Calculated properties

compound; symmetry; system; theory; remark; result; lab value
Sr3GeO5; P-43m; -; DFT (LDA); doubtful; hole effective mass mh* harmonically averaged over directions 1.401 mₑ; -
Bi2Si2O7; Fd-3m; -; DFT-PBEsol; doubtful; hole effective mass mh* harmonically averaged over directions 2.551 mₑ; -
Ta2Co2AlAs (tantalum cobalt aluminum arsenide); I-42d; -; DFT-r2SCAN; -; hole effective mass mh* harmonically averaged over directions 0.510 mₑ; -
C18H12F4; P-1; +2% uniaxial strain along [010], other dimensions held; r²SCAN+D3(BJ); doubtful; hole effective mass mh* harmonically averaged over directions 0.607 mₑ; -
K4Mg2SnSi (potassium magnesium tin silicide); Amm2; -; PBEsol+D3(BJ); doubtful: the gap is so narrow that the bands may be inverted; hole effective mass mh* harmonically averaged over directions 0.852 mₑ; -
InB2N3; P63/m; external pressure of 2 GPa; DFT (LDA); -; hole effective mass mh* harmonically averaged over directions 1.562 mₑ; -
RbYIn2Cl6; R3; -; r²SCAN+rVV10; -; hole effective mass mh* harmonically averaged over directions 2.448 mₑ; -
RbPbBi intermetallic; P63mc; -; DFT-r2SCAN; -; hole effective mass mh* harmonically averaged over directions 0.257 mₑ; -
Te2SeSO8; Cm; -1.6% uniaxial deformation along [100]; DFT-PBEsol; doubtful; hole effective mass mh* harmonically averaged over directions 2.632 mₑ; -
CsKAu2Cl8 (cesium potassium gold chloride); C2; -; WC; -; hole effective mass mh* harmonically averaged over directions 6.311 mₑ; -
LaLiCdAs2 (lanthanum lithium cadmium arsenide); P3m1; ε_biax = +1.5% in the (0001) plane; DFT-r2SCAN; -; "hole effective mass mh* harmonically averaged over directions 0.263 mₑ; E(ε) − E(0) 3.891 meV/atom; average in-plane normal stress (+ tensile, − compressive) 1.694 GPa"; -
wurtzite-stannite Cu2ZnGeS4; Pmn21; +1.6% uniaxial strain along [010]; TASK; -; hole effective mass mh* harmonically averaged over directions 0.700 mₑ; -
Ag2Bi2ZrO4Se2; I4/mmm; -; LDA+U; -; hole effective mass mh* harmonically averaged over directions 0.552 mₑ; -
zirconium trisulfide; P21/m; shear strain of +6.75% between the [001] and [010] directions; DFT-r2SCAN; -; hole effective mass mh* harmonically averaged over directions 0.929 mₑ; unstrained ZrS3 (P21/m): hole mass = 0.49 m_e (along a, nano-ARPES)
C17H15AsO4; P1; -; rVV10; doubtful: the cell isn't fully relaxed; hole effective mass mh* harmonically averaged over directions 3.688 mₑ; -
anti-B-sesquioxide-type Mg3N2; C2/m; -; DFT-PBEsol; doubtful; hole effective mass mh* harmonically averaged over directions 1.228 mₑ; -
wurtzite zinc sulfide; P63mc; shear strain of +3.6% between the [1-100] and [11-20] directions; PBEsol+D3(BJ); -; hole effective mass mh* harmonically averaged over directions 0.428 mₑ; unstrained ZnS (P63mc): hole mass = 1.4 m_e (along c, top)
CaNbVO6; Cm; -; DFT-PBEsol; doubtful; hole effective mass mh* harmonically averaged over directions 3.728 mₑ; -
ScGe3O6H3; R3m; -; DFT-PBEsol; -; hole effective mass mh* harmonically averaged over directions 3.409 mₑ; -
W2Mo2SeTe7; P3m1; +2% uniaxial deformation along [1-100]; GLLB-SC; -; hole effective mass mh* harmonically averaged over directions 1.421 mₑ; -
SrGeTe2; P4/mmm; -; DFT (LDA); doubtful; hole effective mass mh* harmonically averaged over directions 0.400 mₑ; -
scandium oxychloride; Pmmn; -; LDA (VWN); doubtful; hole effective mass mh* harmonically averaged over directions 0.876 mₑ; -
SnZrSSe3; P21/m; -; rev-vdW-DF2; doubtful: the gap is so narrow that the bands may be inverted; hole effective mass mh* harmonically averaged over directions 0.597 mₑ; -
PdTe2Br6; P-1; at 8 GPa; r²SCAN+D3(BJ); -; hole effective mass mh* harmonically averaged over directions 0.640 mₑ; -
BaGa2Se2Te2; Cccm; -; DFT-PBEsol; -; "hole effective mass mh* harmonically averaged over directions 0.566 mₑ; VRH shear modulus G 15.54 GPa; Young's modulus (Voigt–Reuss–Hill average) 39.10 GPa; ν_VRH 0.258; longitudinal acoustic velocity (polycrystalline average) 3.025 km s⁻¹"; -
PbCd4Se5 (lead cadmium selenide); Imm2; -4.5% uniaxial deformation along [001]; TM; doubtful; hole effective mass mh* harmonically averaged over directions 3.775 mₑ; -
cubic cesium lead bromide; Pm-3m; -; DFT (LDA); -; hole effective mass mh* harmonically averaged over directions 0.133 mₑ; CsPbBr3 (Pnma): hole mass = 0.26 m_e (angle-resolved photoelectron spectroscopy)
CCl3F3Si; C2/m; external pressure of 1 GPa; BEEF-vdW; -; hole effective mass mh* harmonically averaged over directions 2.734 mₑ; -
Sr5N2Se2; C2/m; external pressure of 6 GPa; DFT (LDA); -; hole effective mass mh* harmonically averaged over directions 0.989 mₑ; -
cotunnite-type cadmium fluoride; -; +3% (010) biaxial strain, out-of-plane dimension fixed; DFT-PBEsol; doubtful; hole effective mass mh* harmonically averaged over directions 6.051 mₑ; -
PF4; P1; cell parameters taken from AsF4; vdW-DF-C09; doubtful; hole effective mass mh* harmonically averaged over directions 6.401 mₑ; -
Na4Cu2I5Cl; C2/m; -; DFT-r2SCAN; -; hole effective mass mh* harmonically averaged over directions 1.064 mₑ; -